{"compound": "rock-salt SnTe", "measured": "volume = 31.55 Å³/atom (diffraction)", "method": "LDA", "cell volume per atom [Å3/atom]": 30.5}
{"compound": "InGaO3 (indium gallium oxide)", "space_group": "R3c, rhombohedral", "system": "+1% biaxial strain parallel to (10-10)", "method": "PBEsol", "elastic strain energy [meV/atom]": 1.649, "⟨σ_∥⟩ (tension positive) [GPa]": 2.648}
{"compound": "HfZrSe4 (hafnium zirconium selenide)", "space_group": "Cmmm, orthorhombic", "method": "PET-OMAD-S (machine-learned potential)", "cell volume per atom [Å3/atom]": 25.5}
{"compound": "InGa3As3Sb", "space_group": "Cm, monoclinic", "system": "+4.5% uniaxial strain parallel to [001]", "method": "r2SCAN", "maximum first-shell bond length around arsenic [Å]": 2.635, "mean ε_trans [%]": -0.975}
{"compound": "Au2GaAl3", "space_group": "Pmmm", "system": "at 3 GPa", "method": "PW91", "calculated band gap [eV]": 0.00}
{"compound": "ScAlN2 (scandium aluminum nitride)", "space_group": "R-3m, rhombohedral", "system": "+1% biaxial strain parallel to (0001)", "method": "CHGNet 0.3.0+D3(BJ) (machine-learned potential)", "elastic strain energy [meV/atom]": 1.901, "⟨σ_∥⟩ (tension positive) [GPa]": 3.374}
{"compound": "CdZn3O4 (cadmium zinc oxide)", "space_group": "Pm, monoclinic", "system": "+2% axial strain along [010] at fixed cross-section", "method": "MACE-MPA-0 (machine-learned potential)", "elastic strain energy [meV/atom]": 2.590, "uniaxial tensile stress (negative in compression) [GPa]": 3.055}
{"compound": "TiSiO4", "space_group": "F-43m, cubic", "method": "SCAN", "electron effective mass m* [m_e]": 4.01}